Calculations on MnW3B8 (Fmmm) with PBEsol+DMFT (remark: not the ground state) yield a computed electronic band gap of 0.00 eV.
Calculations on tetragonal Ge₉Pb (I4̄m2, tetragonal) with MACE-MPA-0 (machine-learned potential) yield a formation energy per atom of 0.07 eV atom⁻¹.
Calculations on orthorhombic vanadium(V) oxide (Pmmn, orthorhombic) with r2SCAN+D3(BJ) yield a cell volume per atom of 12.4 Å^3/atom. In experiments on it, the volume is 12.65 Å³/atom (diffraction).
Calculations on Zr2Ta2Au (I4/mmm) with DFT (PBEsol) yield a density of states N(E) averaged over approximately E_F ± 0.2 eV of 0.965 states/eV per atom, a shear modulus (VRH average) of 48.53 GPa, a Young's modulus E in the Hill approximation of 131.8 GPa, a C11 of 223.0 GPa, a C12 of 120.9 GPa and a C13 of 135.1 GPa.
Calculations on monoclinic Al₂Ga₃InP₆ (Cm, monoclinic) with PBEsol+D3 yield a hole effective mass m_h* harmonically averaged over directions of 0.256 m_e.
With vdW-DF3-opt2, we obtain for beta-Si3N4 (P63/m) (+1.12% shear strain between [0001] and [11-20]) a strain energy of 0.401 meV atom⁻¹ and a shearing stress of 1.085 GPa.
With PET-OMAD-S (machine-learned potential), we obtain for rhombohedral Mo₃Nb₂ (R3̄m, rhombohedral) (pressure: 6 GPa) a cell volume per atom of 15.7 Å^3/atom.
Calculations on HgZnTe2 (P3m1) with HSE06 hybrid DFT yield a computed electronic band gap of 0.69 eV.
With MVS, we obtain for hexagonal KLaO₂ (P6₃/mmc, hexagonal) a hole effective mass m_h* harmonically averaged over directions of 1.869 m_e.
With r2SCAN+SOC, we obtain for TaV2SiC4 (P3m1) (+2% biaxial strain in the (10-10) plane) a cell volume per atom of 12.0 Å^3/atom.
With SCAN0, we obtain for monoclinic N₂OSiZr (Cc, monoclinic) a computed electronic band gap of 5.70 eV.
Calculations on tetragonal AsBe₂CaP (I4mm, tetragonal) with WC+SOC yield a computed direct gap E_g,dir of 0.617 eV.
Calculations on Pb5SSe3Te (R3m) with DFT (PBEsol) yield a formation energy per atom of -0.50 eV atom⁻¹.
Calculations on rhombohedral Al₂As₃In₂Sb (R3m, rhombohedral) (under uniaxial strain of +3% in the [11̄00] direction) with PET-OMat-S (machine-learned potential) yield a cell volume per atom of 28.4 Å^3/atom.
With HSE06+D3, we obtain for tetragonal Bi₂OS₂ (P4/nmm, tetragonal) ((110) plane strained biaxially by +3%, remaining dimensions unchanged) a ⟨d_NN⟩ of 2.500 Å, a smallest first-neighbour distance of sulfur of 2.502 Å and a distance from sulfur to the furthest atom in its first coordination sphere of 2.888 Å.
Calculations on triclinic GaOPSe₃ (P1, triclinic) with r2SCAN+D3(BJ) (remark: doubtful) yield a hole effective mass m_h* harmonically averaged over directions of 1.190 m_e.